Computed values

Compound  Space group  System  Functional  Result  expt.
Pb2NbO2(SeO3)2Cl  P21  at the r²SCAN equilibrium geometry  r²SCAN with its own U and V  calculated band gap 3.76 eV  Pb2NbO2(SeO3)2Cl (monoclinic): band gap 3.67 eV
B20 FeGe  -  -  r²SCAN0  spin moment of Fe 3.10 μB  ordered moment 1 μB (cubic B20, for Fe, quoted from earlier work)
schafarzikite (FeSb2O4)  -  -  B3LYP  volume 16.9 Å³ per atom  volume 15.58 Å³/atom (diffraction)
Magnéli phase V4O7  -  -  r²SCAN  spin moment of V 1.29 μB  -